LaVO4 (space group I41/a), (001) surface plane, 14.8 Å thick film | DFT-r2SCAN | computed band gap E_g 3.36 eV; vs observed: bulk LaVO4 (monoclinic monazite, P21/c): band gap = 3.5 eV (powder)
LiScPdSn (space group F-43m), (110) surface plane, 4.6 Å thick film | HISS+SOC | computed band gap E_g 0.33 eV
Pt, (10-10) film, about 10 Å thick, with Ag for the outermost Pt | mBEEF | computed band gap E_g 0.00 eV
Ti4MoBi (space group C2/m) | HSEsol | computed band gap E_g 0.00 eV
ordered Co3Al3.5Ga0.5 (space group Pm) | DFT-HSE06 | computed band gap E_g 0.00 eV
Pd7GaAs2 (space group I4/mmm), (100) surface plane, 7.9 Å thick film | r2SCAN+SOC | computed band gap E_g 0.00 eV
Hf3BSe3 (space group P21/m), (010) surface plane, 3.6 Å thick film | DFT-r2SCAN (remark: doubtful: the gap is so narrow that the bands may be crossed or inverted) | computed band gap E_g 0.02 eV
Sr6SiSn2 (space group P-62m) | DFT-r2SCAN | computed band gap E_g 0.00 eV
GdPd2Si (space group Pnma), (001) surface, 8.3 Å film | DFT-PBEsol | computed band gap E_g 0.00 eV
CaAgCuSi2 (space group I-4m2) | DFT-HSE06 | computed band gap E_g 0.00 eV
HfAs (space group Cmcm) | HSE12s | computed band gap E_g 0.00 eV
epsilon-Ag3Sn | DFT-r2SCAN | computed band gap E_g 0.00 eV; vs observed: band gap = 0 eV (a metal, no gap)
TiPdSi (space group Pnma) | HISS | computed band gap E_g 0.00 eV
FrRbK2Cl4 (space group P2/m) | WC | computed band gap E_g 4.66 eV
BaBi2O6 (space group P-31m), (11-20) surface plane, 5.6 Å thick film | DFT-r2SCAN | computed band gap E_g 1.61 eV; vs observed: bulk BaBi2O6 (P-31m): optical gap = 2.6 eV (diffuse reflectance)
V5Cr4Zn (space group P4/mmm) | DFT-r2SCAN | computed band gap E_g 0.00 eV
Co2HfSiGe (space group Cmcm) | DFT-r2SCAN | computed band gap E_g 0.00 eV
Ti2NiAu (space group P4mm), (110) surface plane, 11.1 Å thick film | HISS | computed band gap E_g 0.00 eV
Ga2SSeTe (space group Cc), (010) surface plane, 13.7 Å thick film | DFT-PBEsol | computed band gap E_g 0.88 eV
Pt3Ni (space group R-3m), (11-20) surface plane, 5.4 Å thick film | HSE03 | computed band gap E_g 0.00 eV
MoRu3Ge4 (space group R3) | DFT-PBEsol | computed band gap E_g 0.00 eV
Cs2NbSeCl5 (space group I4mm), (100) surface plane, 14.6 Å thick film | HSE12 | computed band gap E_g 3.12 eV
CaSnO3 (space group Cmcm), (110) surface plane, 12.0 Å thick film | DFT-PBEsol | computed band gap E_g 1.64 eV; vs observed: bulk CaSnO3 (Pnma): band gap = 4.4 eV (powder, diffuse reflectance)
Ba2SbSnP (space group P21/m) | DFT-HSE06 | computed band gap E_g 0.41 eV
CdHg2ZnS4 (space group P3m1), (11-20) surface plane, 8.1 Å thick film | DFT-HSE06 | computed band gap E_g 2.22 eV
Ti2CSb (space group R-3m) | DFT-HSE06 | computed band gap E_g 0.00 eV
Ca4NiS6 (space group R-3c) | DFT-PBEsol | computed band gap E_g 0.28 eV
GaP (space group P42/mnm) | DFT-PBEsol | computed band gap E_g 1.05 eV; vs observed: GaP (sphalerite, F-43m): band gap = 2.24 eV (298 K)
Ga4AlAsSb4 (space group Cm), (010) surface plane, 6.4 Å thick film | HISS | computed band gap E_g 0.80 eV
SrMgIrO6 (space group P312), (11-20) surface, 10.4 Å film | DFT-PBEsol (remark: doubtful: the gap is so narrow that the bands may be crossed or inverted) | computed band gap E_g 0.04 eV
RhNi4Al5 (space group P4/mmm), (110) surface plane, 4.1 Å thick film | r2SCAN+rVV10 | computed band gap E_g 0.00 eV
Al3PAs2 (space group P63mc) | HSEsol | computed band gap E_g 2.26 eV